| crystal | symmetry | case | measured | functional | result |
|---|---|---|---|---|---|
| Fe2O9Tl14 | #143 | - | - | DFT (r2SCAN) | largest spin moment on one atom 3.950 μB |
| CeH3O3 | P63/m | - | - | DFT-LDA | largest spin moment on one atom 1.036 μB |
| Ba2SrIrO6 | Fm-3m | - | - | PW91 | largest spin moment on one atom 1.449 μB |
| manganese gallate | #227 | - | ordered moment = 3.6 μB (cubic, for Mn, 4.2 K) | DFT (r2SCAN) | largest spin moment on one atom 4.466 μB |
| Na4CuPdF8 | P-1 | +1.6% biaxial strain in the (100) plane | - | DFT (r2SCAN) | largest spin moment on one atom 0.764 μB |
| tetragonal molybdenum dioxide | - | initial structure: P21/c | - | DFT (PBEsol) | largest spin moment on one atom 1.573 μB; energy relative to the rutile structure -36.42 meV/atom |
| double perovskite barium yttrium ruthenate | - | - | ordered moment = 2.2 μB (B-site ordered cubic double perovskite, powder, for Ru, neutron diffraction) | DFT (PBE) | largest spin moment on one atom 1.955 μB |
| Al3CuIn2O8 | #8 | - | - | DFT (PBE) | largest spin moment on one atom 0.086 μB |
| Mn2SSe | #21 | - | - | DFT (PBE) | largest spin moment on one atom 3.896 μB |
| cobalt chromite | #216 | ε_biax = -2.25% in the (111) plane | - | DFT (PBEsol) | largest spin moment on one atom 2.680 μB |
| Hg2MnTe3 | #8 | applied [010]–[001] shear of +1.5% | - | DFT-LDA | largest spin moment on one atom 3.844 μB; energy relative to the unstrained cell 0.250 meV/atom; shear stress 0.172 GPa |
| FMnSbSr | #129 | biaxially strained by +1.5% in the (001) plane, cell otherwise fixed | - | DFT (PBE) | largest spin moment on one atom 4.340 μB |
| Bi12Cr4Na | #71 | - | - | DFT (PBE) | largest spin moment on one atom 3.110 μB |
| Li2NiO8W2 | #2 | ε_biax = -1.5% in the (010) plane | Li2NiO8W2 (P-1): ordered moment = 1.8 μB (for Ni, at 1.5 K, by neutron diffraction, on a powder) | LDA+U | largest spin moment on one atom 1.768 μB |
| CoCu2F4 | #91 | - | - | DFT (r2SCAN) | largest spin moment on one atom 2.750 μB |
| Mn3Ni2O7 | Cmcm | - | - | PBE+U | largest spin moment on one atom 4.050 μB |